Simulation summary

YPtAs (P63mc) by HSE06 → lowest optical phonon at the zone centre (negative if imaginary) 64.41 cm⁻¹
GaAl2N3 (P3m1), at 1.5 GPa by PBEsol → lowest optical phonon at the zone centre (negative if imaginary) 144.1 cm⁻¹, mean lattice thermal conductivity at 300 K 136.9 W/(m K), lattice thermal conductivity across the c axis at 300 K 164.5 W/(m K), lattice thermal conductivity along the c axis at 300 K 81.70 W/(m K), mean lattice thermal conductivity at 300 K with a single isotope of each element 144.6 W/(m K)
TaVCu6Zn4 (I4/mmm), at 20 GPa by r2SCAN → lowest optical phonon at the zone centre (negative if imaginary) 105.0 cm⁻¹
KHf2N3 (P-3m1) by r2SCAN → lowest optical phonon at the zone centre (negative if imaginary) 68.74 cm⁻¹, mean lattice thermal conductivity at 300 K 15.67 W/(m K), lattice thermal conductivity across the c axis at 300 K 21.36 W/(m K), lattice thermal conductivity along the c axis at 300 K 4.282 W/(m K), mean lattice thermal conductivity at 300 K with a single isotope of each element 16.13 W/(m K)
WMo2 (P-1), (010) in-plane biaxial strain of +1.5% by PBEsol → lowest optical phonon at the zone centre (negative if imaginary) 120.0 cm⁻¹
magnesium tin nitride (MgSnN2) (Cm) by r2SCAN → lowest optical phonon at the zone centre (negative if imaginary) 106.2 cm⁻¹
K2CdZrO4 (I-4) by r²SCAN+D3(BJ)-ATM → lowest optical phonon at the zone centre (negative if imaginary) 86.60 cm⁻¹, mean electronic relative permittivity 3.108, long-wavelength refractive index (mean over directions) 1.763, birefringence (extraordinary less ordinary index) -0.045
β-silicon nitride, [0001], [1-100] shear strain component = +1.12% by r2SCAN → lowest optical phonon at the zone centre (negative if imaginary) 185.1 cm⁻¹, mean electronic relative permittivity 4.005, long-wavelength refractive index (mean over directions) 2.001; vs observed: unstrained Si3N4 (P63/m): electronic permittivity 4; unstrained Si3N4 (β, P63/m): refractive index 2.02 (single crystal, at 589 nm, in the basal plane, immersion)
ZnRh2Pt (I4/mmm) by PBEsol → lowest optical phonon at the zone centre (negative if imaginary) 145.1 cm⁻¹, resistivity from phonons at 300 K (in the basal plane) 44.42 μΩ cm, resistivity from phonons at 300 K (along c) 55.00 μΩ cm, electron-phonon coupling constant λ 0.430, electrons' mean free path at 300 K 4.450 nm
ordered HgS0.25Se0.5Te0.25 (C2/m) by r2SCAN → lowest optical phonon at the zone centre (negative if imaginary) -83.56 cm⁻¹
Al2PAsO8 (Cmmm) by r2SCAN → lowest optical phonon at the zone centre (negative if imaginary) 191.7 cm⁻¹, mean electronic relative permittivity 3.507, long-wavelength refractive index (mean over directions) 1.873
wurtzite zinc telluride, (11-20) in-plane biaxial strain of +3% by WC → lowest optical phonon at the zone centre (negative if imaginary) 42.26 cm⁻¹
ordered Sr0.25Ba0.75S (P4/mmm) by PBEsol → lowest optical phonon at the zone centre (negative if imaginary) 47.23 cm⁻¹, mean electronic relative permittivity 4.973, mean lattice thermal conductivity at 300 K 4.482 W/(m K), lattice thermal conductivity across the c axis at 300 K 4.803 W/(m K), lattice thermal conductivity along the c axis at 300 K 3.840 W/(m K), mean lattice thermal conductivity at 300 K with a single isotope of each element 4.500 W/(m K)
manganese aluminum boride MAB phase, (001) in-plane biaxial strain of +2% by r2SCAN → lowest optical phonon at the zone centre (negative if imaginary) 212.1 cm⁻¹
ZrMoN (Pmn21) by PET-OMAD-S (machine-learned potential) → lowest optical phonon at the zone centre (negative if imaginary) 137.4 cm⁻¹
Ni5Al3 (Cmmm) by r2SCAN → lowest optical phonon at the zone centre (negative if imaginary) 125.5 cm⁻¹
Ca2AgAlTe4 (I-42m) by PBEsol → lowest optical phonon at the zone centre (negative if imaginary) 26.74 cm⁻¹, mean electronic relative permittivity 6.237, long-wavelength refractive index (mean over directions) 2.497
AgTaCl6 (R-3), (0001) in-plane biaxial strain of +1.5%, no out-of-plane cell relaxation by r2SCAN → lowest optical phonon at the zone centre (negative if imaginary) 44.19 cm⁻¹
Rb2Ba2BiSb (P-4m2) by PBEsol → lowest optical phonon at the zone centre (negative if imaginary) 24.62 cm⁻¹
Pt3Mg (Pm-3m) by MACE-MPA-0 (machine-learned potential) → lowest optical phonon at the zone centre (negative if imaginary) 98.20 cm⁻¹
HfMo2NbN4 (Pmm2) by PBEsol → lowest optical phonon at the zone centre (negative if imaginary) 143.7 cm⁻¹, electron-phonon coupling constant λ 0.437, electrons' mean free path at 300 K 4.566 nm
MnFe2Co3 (P4/mmm), +2.4% biaxial strain in the (110) plane, other dimensions held by MEAM (force field) → lowest optical phonon at the zone centre (negative if imaginary) 129.2 cm⁻¹
Cs4BeBi2 (R-3m) by PBEsol → lowest optical phonon at the zone centre (negative if imaginary) 20.06 cm⁻¹
ordered Mg0.25Zn0.75Se0.75Te0.25 (P3m1), (11-20) in-plane biaxial strain of +1% by HSE06 → lowest optical phonon at the zone centre (negative if imaginary) 40.53 cm⁻¹